Ni₂In₃ in P3̄m1, No. 164, (112̄0) biaxial strain, ε = +0.5% / DFT-PBEsol / density of states N(E) averaged over approximately EF ± 0.2 eV: 0.330 states/eV per atom / average in-plane stress (σxx + σyy)/2 (tensile > 0): 0.951 GPa
VSnS₂Se₂, freestanding sheet / rSCAN / density of states N(E) averaged over approximately EF ± 0.2 eV: 0.419 states/eV per atom / spin polarisation of the electronic states near the Fermi level: 65.85 %
Ru4SiGe in P-6m2 / DFT-PBE / density of states N(E) averaged over approximately EF ± 0.2 eV: 1.357 states/eV per atom / spin polarisation of the electronic states near the Fermi level: -18.28 % / maximum local spin moment: 0.342 μ_B
RuNiAl₂ in P4/mmm, No. 123, ε_biax = +2% in the (110) plane, all other strains zero / RPBE / density of states N(E) averaged over approximately EF ± 0.2 eV: 0.372 states/eV per atom / mean carrier speed at the Fermi energy: 5.022 10⁵ m/s / energy difference ΔE with respect to the unstrained lattice: 12.75 meV/atom / average in-plane stress (σxx + σyy)/2 (tensile > 0): 7.377 GPa
SrRuO3 in I4/mcm, +0.5% biaxial strain in the (001) plane / DFT-PBEsol / density of states N(E) averaged over approximately EF ± 0.2 eV: 0.560 states/eV per atom / spin polarisation of the electronic states near the Fermi level: -18.51 % / maximum local spin moment: 0.837 μ_B / energy difference ΔE with respect to the unstrained lattice: 0.604 meV/atom / average in-plane stress (σxx + σyy)/2 (tensile > 0): 1.469 GPa; vs experimental value: unstrained SrRuO3 (Pnma): ordered moment 1.4 μB (for Ru, neutron powder diffraction)
Hf₄CN₃ in I4/mmm, No. 139, at 4 GPa / BLYP / density of states N(E) averaged over approximately EF ± 0.2 eV: 0.251 states/eV per atom
CuGaOSe in R3m, No. 160, at 1.5 GPa / DFT (r2SCAN) / density of states N(E) averaged over approximately EF ± 0.2 eV: 0.357 states/eV per atom / mean carrier speed at the Fermi energy: 3.124 10⁵ m/s
Heusler NbRu₂Al / DFT-PBE / density of states N(E) averaged over approximately EF ± 0.2 eV: 0.072 states/eV per atom / arithmetic mean of the Voigt and Reuss shear moduli: 118.8 GPa / Hill-averaged Young's modulus: 304.5 GPa / elastic stiffness c11: 402.6 GPa / elastic stiffness c12: 146.5 GPa / elastic stiffness c44: 113.1 GPa
Ag₃Cu₃Sn₂ in P6̄m2, No. 187, [11̄00] axis strained by +2.4%, remaining dimensions unchanged / DFT (r2SCAN) / density of states N(E) averaged over approximately EF ± 0.2 eV: 0.257 states/eV per atom / energy difference ΔE with respect to the unstrained lattice: 3.655 meV/atom / uniaxial stress (tension positive): 2.892 GPa
ZrReS₄ in P6̄m2, No. 187, (0001) biaxial strain, ε = -0.5% / PBE+D3(BJ) / density of states N(E) averaged over approximately EF ± 0.2 eV: 0.602 states/eV per atom / energy difference ΔE with respect to the unstrained lattice: 0.850 meV/atom / average in-plane stress (σxx + σyy)/2 (tensile > 0): -1.177 GPa
ZrMoN2 in P4/mmm / revTPSS / density of states N(E) averaged over approximately EF ± 0.2 eV: 0.644 states/eV per atom / mean carrier speed at the Fermi energy: 5.014 10⁵ m/s
Fe₃CoMn₃ in Cm, No. 8 / DFT-PBE (remark: doubtful) / density of states N(E) averaged over approximately EF ± 0.2 eV: 1.526 states/eV per atom